Simulation summary

| formula | space group | method | average volume per atom [A^3/atom] | measured |
|---|---|---|---|---|
| BeO (beryllium monoxide) | P42/mnm | r²SCAN-L | 7 | volume = 6.97 Å³/atom (diffraction) |
| Sc3Bi2 | R-3m | OFR2 | 26 | - |
| WRu2Ni | I4/mmm | HSE | 13 | - |
| WV3C4 | Pmm2 | DFT-LDA | 9 | - |